DFT results

Compound	Space group	Case	Functional	Remark	Result	experimental value
GdSi	Pnma	-	hybrid DFT (HSE06)	-	volume per atom 22.3 Å^3/atom	volume 22.12 Å³/atom (diffraction)
rock salt YS	-	-	RPBE	-	a-axis lattice constant 5.575 Å	a = 5.5 Å (NaCl structure)
MnP-type IrSi	Pnma	-	rev-vdW-DF2	-	formation energy per atom -0.65 eV per atom	formation enthalpy -127.6 kJ/mol (powder, high-temperature mixing calorimetry)
tetragonal AgInS2	-	-	PBE+D3	-	a-axis lattice constant 5.853 Å; c lattice constant 11.336 Å	a = 5.828, c = 11.19 Å (chalcopyrite, 298 K, low-temperature form)
SrBi2O6	P-31m	on the r2SCAN structure	G₀W₀@r2SCAN, plus r2SCAN's shift by spin-orbit coupling	-	computed minimum direct band gap 3.34 eV	-
gaspéite (NiCO3)	-	-	r2SCAN+D3	D3 may have made this false	formation energy per atom -1.42 eV per atom	formation enthalpy -689.1 kJ/mol (single crystal, 298 K)
SrGa2S4	Fddd	on the r2SCAN structure	G₀W₀@r2SCAN	-	computed minimum direct band gap 4.66 eV	-
Cs2KMnF6	Fm-3m	-	BLYP	-	volume per atom 20.1 Å^3/atom	-
KPb2Cl5	P2_1/c	on the r2SCAN+rVV10 structure	DD-r2SCANH with spin-orbit coupling	it relaxed far from the starting structure	computed minimum direct band gap 5.05 eV	band gap 4.79 eV (monoclinic)
CsCdInTe3	C2/c	-	hybrid DFT (HSE06)	it relaxed far from the starting structure	formation energy per atom -0.78 eV per atom	-
rock salt MgO	-	on the r2SCAN structure	hybrid DFT (HSE06)	-	computed minimum direct band gap 6.54 eV	band gap 7.8 eV
Heusler Ni2HfAl	Fm-3m	-	LAK	-	volume per atom 14.3 Å^3/atom	-
alpha-Mn2SiO4	-	-	HSE06+D3	D3 may have made this false	computed minimum direct band gap 3.84 eV	-
AlB2-type MnB2	-	-	r2SCAN+rVV10	-	formation energy per atom -0.35 eV per atom	formation enthalpy -94.2 kJ/mol (298 K)
chalcopyrite CuAlS2	-	-	r2SCAN0	-	shear modulus (isotropic average) 37.6 GPa; polycrystalline elastic modulus E 98.4 GPa; polycrystalline Poisson's ratio ν 0.308; C11 114 GPa; C12 66.7 GPa; C13 71.5 GPa	-
La4FeSb2Se10	Pbcm	-	PBE+U	-	Fe spin magnetic moment ms 3.36 μ_B	-